Calculations on Al2BeN4Si (I-4) with DD-RSH-CAM yield a computed DD-RSH-CAM minimum direct gap minus fundamental gap of 0.00 eV.
With r²SCAN+DMFT at 600 K with a fixed double counting, paramagnetic, from the conductivity under 0.5 eV, we obtain for AlCo2Si2 (P-3m1) (double counting: fixed, bands: r2scan, kelvin: 600, wavelength: 5000) a plasma energy from the DMFT conductivity integrated up to 0.5 eV of 4.45 eV.
With r2SCAN, we obtain for Ge3Os4Re4Si10 (C2/c) a magnetization M of 0.00 μB per atom.
With r²SCAN+rVV10, we obtain for the (111) facet of lead fluorosilicate (C2/c) an IP of 9.46 eV.
Calculations on Ga6LiSi (R-3m) with r2SCAN yield an E_f of -0.11 eV/atom.
Calculations on Al3CdLiP4 (P-4m2) with r²SCAN+rVV10 yield an incompressibility of 83 GPa.
Calculations on Mg2CdIn6Ge3P12 (I222) with r2SCAN yield a magnetization M of 0.00 μB per atom.
Calculations on BrCl2O3TmY2 (P-3m1) with r²SCAN+D4 yield an E_f of -3.43 eV/atom.
Calculations on BeN8Si4Zn3 (P2_1) with HSE06 yield a computed band-gap energy of 5.26 eV.
With HSE06, we obtain for boron nitride (Pm) a volume of 10.9 Å^3/atom. In experiments on BN (F-43m), the volume is 5.91 Å³/atom (diffraction).
With r2SCAN, we obtain for C5Ti4V (C2/m) a G of 206 GPa and an E of 494 GPa.
With r²SCAN+U, we obtain for infinite-layer LaNiO2 a volume of 13.2 Å^3/atom.
Calculations on BeAl2GeN4 (I-4) with r2SCAN yield a magnetization M of 0.00 μB per atom.
Calculations on the (111) facet of Cd3GeLi2SSe2Te3 (P1) with r²SCAN+rVV10 (remark: may be polar) yield a specific surface energy of 0.43 J/m².
Calculations on MgTi2Ta2N6 (C2) with r²SCAN, for the best-conducting or the mean polarisation yield an E_pl of the lowest plasmon mode (best-conducting or average polarization) of 1.71 eV.
Calculations on C2Hf3N (I4/mmm) (spin-orbit: if heavy) with Ziman's formula (on r²SCAN's electron-phonon coupling, with PBEsol's spin-orbit correction) yield a phonon-limited TCR at 300 K (r2SCAN, including any SOC correction) of 0.467 % per K.
With r2SCAN, we obtain for RbTlEr4Ta2W4O24 (P-1) a volume of 20.2 Å^3/atom.
With r2SCAN, we obtain for Mg3Zr9C2N10 (P31m) a magnetization M of 0.00 μB per atom.
Calculations on Bi2Cu3O7Pd (P2/m) with r2SCAN yield a G of 30 GPa and an E of 84 GPa.
With Boltzmann equation in r²SCAN+U, we obtain for zeta-vanadium pentoxide (temperature: 300) a r2SCAN+U average phonon linewidth-to-frequency ratio at 300 K of 2.5 % and a wave-like tunneling fraction of the lattice thermal conductivity at 300 K from the Boltzmann transport equation with r2SCAN+U of 9.82 %.
With PBEsol, we obtain for CsInSi7Te12 (P1) an E_f of -0.13 eV/atom.
Calculations on the (010) facet of olivine AsLiNiO4 with r²SCAN+U (remark: may be polar) yield a specific surface energy of 1.20 J/m².
Calculations on Ba4P4Pt3Si16 (P-43n) with r²SCAN+rVV10 yield a smallest principal value of the conduction-band effective mass tensor of 0.91 m_0, an effective electron mass m_n* in the direction of largest mass of 0.91 m_0, an interband spacing to the next-higher band at the electron band edge of 0.30 eV, a minimum energy separation to the next conduction band for states near the CBM of 0.00 eV, a magnitude of the exchange splitting of the conduction band edge of 0.00 eV and a m_h* along the lightest direction of 0.91 m_0.
With Boltzmann equation in r²SCAN+U, we obtain for BO3W (P6_3/m) (remark: without scattering by spins) a lattice thermal conductivity anisotropy κ_max/κ_min at 300 K (r2SCAN+U, BTE) of 1.72, a lowest directional κ_L at 300 K (r2SCAN+U, phonon BTE) of 15.51 W/m-K, an average lattice thermal conductivity at 300 K from the Boltzmann transport equation with r2SCAN+U of 19.23 W/m-K and an average κ_lat (r2SCAN+U, 300 K, grain size 20 nm) of 5.4 W/m-K.
With strained cells' levels (r²SCAN, without spin-orbit coupling), we obtain for Cu3NaSe4Ti (P-43m) (temperature: 900, bands: hse06, carriers: electrons, doping: 19) a deformation potential constant E_1 for electrons of 2.1 eV.
Calculations on LaO6RhTe (P312) (temperature: 300) with Boltzmann equation in PET-MAD, on a structure that the potential relaxed and DFT didn't yield a fractional contribution of the wave-like channel to κ_ph at T = 300 K from the BTE using a machine-learning potential (MLP) of 2.69 %, a 4ph share of the total scattering rate of heat-carrying phonons at 300 K (phonon BTE with an ML potential) of 6.1 %, a phonon mean free path at 50% cumulative lattice thermal conductivity at 300 K (BTE, machine-learning potential) of 23.5 nm, a lattice thermal conductivity along the a axis at 300 K from the Boltzmann transport equation with a machine learning interatomic potential of 6.51 W/m-K, a phononic thermal conductivity κ_ph parallel to the crystallographic b axis at 300 K from the BTE with a machine learning potential (MLP) of 6.51 W/m-K and a c-axis κ_lat at 300 K from Boltzmann transport with a machine-learned force field of 4.76 W/m-K.
With r2SCAN, we obtain for brownmillerite-type dicalcium aluminate a G of 85 GPa and an E of 217 GPa.
With PBE0, we obtain for cesium perrhenate (Cmc2_1) a computed band-gap energy of 7.07 eV.
With r2SCAN, we obtain for LaAgTi2O6 (R32) a calculated density of 6.25 g/cm^3, an energy relative to the most stable decomposition products of 46 meV atom⁻¹ and an E_coh per atom of 6.30 eV/atom.
With r²SCAN+rVV10, we obtain for B2Be2FLaO6 (Pmn2_1) a volume of 8.6 Å^3/atom.
With r2SCAN, we obtain for α-PbO2-type tin dioxide (Pbcn) a computed Kane energy parameter of the lowest vertical band-to-band transition of 0.65 eV.
With r²SCAN+U, we obtain for MoNaO6Ta (P1) a magnetization M of 0.00 μB per atom.